{"formula": "Ba₂CaWO₆ (barium calcium tungstate)", "sg": "I4/m", "xc": "DFT-LDA", "computed E_g^dir [eV]": 3.075, "experiment": "optical gap = 3.6 eV (at room temperature, from the onset of optical absorption)"}
{"formula": "Cu2 In1 O4 Sc1", "sg": "C2/m", "case": "ε_[001] = +1.5%, uniaxial", "xc": "DFT (PBEsol)", "computed E_g^dir [eV]": 1.262}
{"formula": "cubic strontium zirconate", "xc": "PBE0@PBE", "computed E_g^dir [eV]": 6.250}
{"formula": "HgCd3S3Se", "sg": "P3m1", "xc": "HSE06@PBE", "computed E_g^dir [eV]": 0.860}
{"formula": "Ca1 Cl4 Zn1", "case": "free-standing 2D crystal, under an in-plane biaxial strain of +0.75%", "xc": "PBE+D4", "computed E_g^dir [eV]": 4.285}
{"formula": "Rb3Au3Sb2", "sg": "R-3m", "case": "-2.25% uniaxial strain along [0001]", "xc": "PBEsol+D3(BJ)", "computed E_g^dir [eV]": 0.866}
{"formula": "RuFeTe4", "sg": "P2/m", "case": "+2% uniaxial strain along [010]", "xc": "HSE06 hybrid DFT", "computed E_g^dir [eV]": 1.630}
{"formula": "O4 Si1 Sn1", "sg": "Imm2", "xc": "DFT (PBE)", "computed E_g^dir [eV]": 2.639}
{"formula": "fluorite-type tin dioxide", "xc": "DFT-LDA", "computed E_g^dir [eV]": 1.777, "experiment": "SnO2 (P42/mnm): band gap = 3.6 eV (bulk)"}
{"formula": "Lu2ScAlO6", "sg": "P-6m2", "xc": "r2SCAN meta-GGA", "computed E_g^dir [eV]": 3.586}
{"formula": "cubic titanium dioxide", "sg": "Fm3̄m", "xc": "r2SCAN meta-GGA", "computed E_g^dir [eV]": 2.163, "experiment": "TiO2 (anatase, I41/amd): smallest direct gap = 3.5 eV"}
{"formula": "SbBr3", "sg": "R-3", "xc": "PBE+D3", "computed E_g^dir [eV]": 2.259}
{"formula": "Al2PAs", "sg": "R3m", "case": "+0.5% biaxial strain in the (0001) plane", "xc": "HSE06@PBE", "computed E_g^dir [eV]": 2.946}
{"formula": "Li₃AsO₄ (lithium arsenate)", "sg": "Pnma", "case": "lattice parameters set to Li₃PO₄ values", "xc": "DFT (PBE)", "computed E_g^dir [eV]": 4.467}
{"formula": "Ta₂O₅ (tantalum pentoxide)", "sg": "Cmmm", "case": "+0.5% equibiaxial strain in (100)", "xc": "HSE06@PBE", "computed E_g^dir [eV]": 4.557, "experiment": "unstrained Ta2O5 (Amm2): band gap = 4.0 eV (powder, diffuse reflectance)"}
{"formula": "Cd1 Mg2 O4 Zn1", "sg": "P3m1", "xc": "GW (G₀W₀@PBE)", "computed E_g^dir [eV]": 2.071}